DFT results

compound; space group; case; theory; remark; result; measured
hexagonal Ti; P6/mmm; -; PBEsol; -; compression modulus 120 GPa; bulk modulus 138 GPa (ω)
monoclinic ordered Ga0.5AlIn0.5O3; Cm; -1% biaxial strain in the (001) plane; PBE; -; "maximum distance from Al to its first-shell neighbors 2.043 Å; strain perpendicular to the (001) plane 0.818 %"; -
trigonal PtCu2; P-3m1; +1.5% biaxial strain in the (0001) plane; PET-MAD-S 1.6 (machine-learned potential); -; mean atomic volume 13 Å^3/atom; -
ordered Sn0.25Ge0.75Se; -; atomically thin sheet, -1.6% biaxial strain in its plane; PBE; doubtful; conduction band minimum below the vacuum level 3.4 eV; -
trigonal ZrSe2; P-3m1; -2% uniaxial strain along [1-100]; PBE+D3(BJ); -; lowest zone-centre optic mode frequency (negative when imaginary) 103.6 cm-1; -
tetragonal ordered In0.6Al0.4P; I-4m2; -2% biaxial strain in the (001) plane; PBEsol; -; strain perpendicular to the (001) plane 2.183 %; -
orthorhombic KSnI2Br; Amm2; at 1.5 GPa; r2SCAN; -; "maximum distance from Br to its first-shell neighbors 3.348 Å; dilatation ΔV/V -8.510 %"; -
orthorhombic ordered Zr0.25Ti0.75O2; C222; +3% biaxial strain in the (010) plane, other dimensions held; PET-OMat-S (machine-learned potential); -; "elastic strain energy 28.98 meV/atom; average in-plane normal stress (+ tensile, − compressive) 11.43 GPa"; -
hexagonal Nb2MoN3; P-6m2; -; PBE; -; DOS near EF (about ±0.4 eV) 0.362 states/eV per atom; -
trigonal HfSn2S3Se3; P3m1; -; LDA; -; mean atomic volume 23 Å^3/atom; -
Pt7Li; Fm-3m; -; PBEsol; -; "νH 0.333; isotropic aggregate VP 4.415 km/s; polycrystalline transverse sound velocity 2.211 km/s; Debye temperature derived from elastic moduli 302.3 K"; -
hexagonal Rb5AgSe3; P-62m; -; PET-MAD-S 1.6 (machine-learned potential); without LO-TO splitting; ω_max(Γ) 158 cm-1; -
tetragonal CdNiF4; P4/mmm; -; MACE-MPA-0 (machine-learned potential); not the ground state; mean atomic volume 12 Å^3/atom; -
Ti3Co20C6; Fm-3m; -; PBE; -; mean atomic volume 10 Å^3/atom; -
lanarkite (Pb2SO5); -; -2% uniaxial strain along [010]; PBE; -; "lattice constant a 14.09 Å; lattice parameter b 5.691 Å; c 7.223 Å; mass density 6.641 g cm⁻³; ⟨dNN⟩ 1.809 Å; d_min(Pb–first shell) 2.309 Å"; "Pb2SO5 (C2/m): a = 13.769, b = 5.698, c = 7.079 Å (X-ray diffraction, on the paper's own axes); unstrained Pb2SO5 (lanarkite, C2/m): density 6.92 g/cm³ (given as specific gravity)"
In2NiAg2Cu7; Pmm2; -; MACE-MPA-0 (machine-learned potential); without LO-TO splitting; ω_max(Γ) 202 cm-1; -